How well do first-principles methods describe SrAl4 (I4/mmm)?

Lattice constant a: calculated: r²SCAN 4.442 Å; PBEsol 4.413 Å; PBE 4.461 Å | measured: 4.46 Å (BaAl4 type (D1_3), X-ray diffraction)
Lattice constant c: calculated: r²SCAN 11.23 Å; PBEsol 11.2 Å; PBE 11.26 Å | measured: 11.209 Å; 11.203 Å (BaAl4 type)
Density: calculated: r²SCAN 2.92 g/cm³; r²SCAN+rVV10 2.94 g/cm³; PBEsol 2.979 g/cm³; PBE 2.897 g/cm³ | measured: 2.948 g/cm³ (X-ray density)
Melting point: calculated: r²SCAN 1331 K | measured: 1040 °C, or 1313 K (congruent)